DFT results

SnS (space group Fm-3m), on the lattice of PbS
functional: DFT-PBEsol
ν_VRH: 0.225
v_L (polycrystal): 4.134 km s⁻¹
v_t (polycrystal): 2.462 km s⁻¹
Debye characteristic temperature from elastic data: 275.2 K
experiment: unstrained SnS (Pnma): Poisson's ratio 0.251 (polycrystal, 97% dense, ultrasonic longitudinal and transverse speeds), longitudinal speed of sound 3715 m/s (ultrasonic pulse echo), transverse speed of sound 1701 m/s (ultrasonic pulse echo); unstrained SnS (orthorhombic, Pnma): Debye temperature 270 K (80 K)

NbTi2S6 (space group P-3m1, No. 164), pressurized to 3 GPa
functional: LDA+SOC
density of states within about 0.2 eV of the Fermi energy: 0.379 states/eV per atom

SrCaCd4Sb4 (space group P-3m1, No. 164), (0001) biaxial strain, ε = +1%
functional: DFT-PBE
density of states at the Fermi level: 0.016 states/eV per atom

Ba2BiTaO6 (space group I4/m, No. 87)
functional: DFT (LDA)
calculated lowest direct bandgap: 2.574 eV
experiment: Ba2BiTaO6 (R-3): band gap 3.2 eV (film, 40 nm, optical absorption)

ZnGa2S2Se2 (space group C2)
functional: DFT-PBE
remark: doubtful: it includes the strain energy of another functional's geometry
heat of formation: -0.71 eV/atom

Mg2GeSiN4 (space group Pc, No. 7), uniaxially strained by +0.75% along [100]
functional: DFT (r2SCAN)
calculated E_gap: 4.23 eV

Co2PdSi6 (space group P-3m1)
functional: DFT-PBE
density of states within about 0.2 eV of the Fermi energy: 0.249 states/eV per atom

ordered Si0.5Ge2.5N4 (space group Pm, No. 6)
functional: DFT-PBE
calculated lowest direct bandgap: 2.024 eV

SnGe7 (space group Amm2)
functional: DFT (r2SCAN)
crystal density: 5.054 g cm⁻³
average nearest-neighbor distance: 2.481 Å
unit cell dimension a: 4.091 Å
cell parameter along the b axis: 9.928 Å
unit-cell parameter c: 10.15 Å
mean distance d_avg of the 4 nearest atoms from the Sn site: 2.605 Å

Cd6S5Se (space group Cm, No. 8)
functional: DFT-PBEsol
direction-averaged hole mass m_h (harmonic mean): 0.286 m_0

MnP2O7 (space group P6_3/m, No. 176), ferromagnetic configuration
functional: DFT-PBEsol
calculated E_gap: 1.64 eV

Eu2Mn2RuGe5 (space group Ibam, No. 72)
functional: PBE+U
maximum local spin moment: 6.710 μB

HfSnSe4 (space group P-3m1, No. 164)
functional: PBE+D3(BJ)
stiffness matrix element C33: 38.32 GPa
stiffness matrix element C44: 10.33 GPa

ordered W0.5Mo0.5O3, two-dimensional crystal, in-plane uniaxial ε = +1%, ⊥ shortest lattice translation
functional: DFT-PBE
transverse in-plane strain ε_trans: -0.195 %

alpha-tungsten trioxide (space group P4/nmm, No. 129)
functional: DFT-PBE
calculated lowest direct bandgap: 0.626 eV
experiment: WO3 (P21/c): smallest direct gap 3.5 eV (direct optical gap, photoelectrochemical)

zinc-blende hafnium carbide
functional: DFT (LDA)
K_0: 178 GPa
experiment: HfC (Fm-3m): bulk modulus 241 GPa (298 K)

TiPdSi2 (space group P2_1/m, No. 11), (100) biaxial strain, ε = +1.2%
functional: PET-OMAD-S (machine-learned potential)
strain-induced change in total energy: 0.989 meV/atom
average in-plane stress (tensile positive): 0.764 GPa

Bi2OSBr2 (space group P-4m2)
functional: PBE+D3(BJ)
calculated lowest direct bandgap: 1.623 eV

ordered Mg0.75Zn0.25Te (space group P-43m, No. 215)
functional: DFT-PBE
volume: 33.2 Å³ per atom

CoCu (space group Cmmm)
functional: DFT (LDA)
density of states within about 0.2 eV of the Fermi energy: 1.147 states/eV per atom
⟨v_F⟩: 2.871 10⁵ m/s
spin polarization near E_F: -63.70 %
maximum local spin moment: 1.377 μB

NaLiTaNbO6 (space group R3), -0.75% biaxial strain in the (0001) plane
functional: DFT-PBEsol
unit cell dimension a: 5.303 Å
unit-cell parameter c: 13.83 Å
crystal density: 5.912 g cm⁻³
average nearest-neighbor distance: 1.970 Å
minimum distance from Li to its nearest neighbors: 2.191 Å
longest center-to-vertex distance in the Li coordination polyhedron: 2.197 Å

CrZnTe2 (space group R-3m, No. 166)
functional: MACE-MPA-0 (machine-learned potential)
remark: not the ground state
heat of formation: -0.12 eV/atom

WMoIrO9 (space group P4mm)
functional: PET-OMAD-S (machine-learned potential)
volume: 13.5 Å³ per atom

Li2Cr3NbO8 (space group R-3m)
functional: revPBE
remark: not the ground state; doubtful: it includes the strain energy of another functional's geometry
heat of formation: -2.16 eV/atom

GaTa (space group Cmmm)
functional: DFT-PBE
crystal density: 12.42 g cm⁻³
average nearest-neighbor distance: 2.775 Å
unit cell dimension a: 3.592 Å
cell parameter along the b axis: 4.410 Å
unit-cell parameter c: 4.232 Å
mean distance d_avg of the 12 nearest atoms from the Ga site: 2.892 Å

ordered Hf0.25Ti0.75O2 (space group Immm, No. 71), uniaxially strained by +1% along [010]
functional: MACE-MPA-0+D3(BJ) (machine-learned potential)
volume: 11.1 Å³ per atom

GaB5N6 (space group P-62m, No. 189)
functional: PET-OMAD-S+D3(BJ) (machine-learned potential)
heat of formation: -1.04 eV/atom

Ca2BiNbO6 (space group P4/mmm, No. 123)
functional: MACE-MPA-0 (machine-learned potential)
remark: without LO-TO splitting
highest phonon wavenumber at q = 0 (without LO–TO splitting): 687 cm-1

alpha-tin
functional: GFN1-xTB (tight binding)
Hill-averaged shear modulus G_H: 17.01 GPa
Hill-averaged Young's modulus: 46.53 GPa
stiffness matrix element C11: 74.83 GPa
stiffness matrix element C12: 50.85 GPa
stiffness matrix element C44: 21.49 GPa
ν_VRH: 0.368
experiment: C11 69 GPa (semiconducting form), C12 29.3 GPa (semiconducting form), C44 36.2 GPa (gray tin, 300 K); Sn (I41/amd): Young's modulus 45 GPa (approximate); Sn (tetragonal, I41/amd): shear modulus 18.4 GPa, Poisson's ratio 0.33 (298 K)

Ta3V (space group P2/m), +1.6% biaxial strain in the (001) plane
functional: DFT-PBEsol
volume: 16.8 Å³ per atom

BaSrTiSnO6 (space group Pmmm), +2.4% biaxial strain in the (100) plane
functional: rigid-ion Morse (force field)
volume: 13.5 Å³ per atom

Mg4GeSiO8 (space group P3m1, No. 156), (0001) plane strained biaxially by +3%, remaining dimensions unchanged
functional: DFT-PBE
calculated lowest direct bandgap: 3.547 eV